First-principles data

wurtzite cadmium monosulfide, (0001) in-plane biaxial strain of +0.5%
functional: MS2
volume per atom: 25.6 Å^3/atom
observed: unstrained CdS (P63mc): volume = 25.12 Å³/atom (diffraction)

wurtzite boron monophosphide, at p = 4 GPa
functional: DFT-PBEsol
volume per atom: 11.3 Å^3/atom
observed: BP (F-43m) at ambient pressure: volume = 11.77 Å³/atom (diffraction)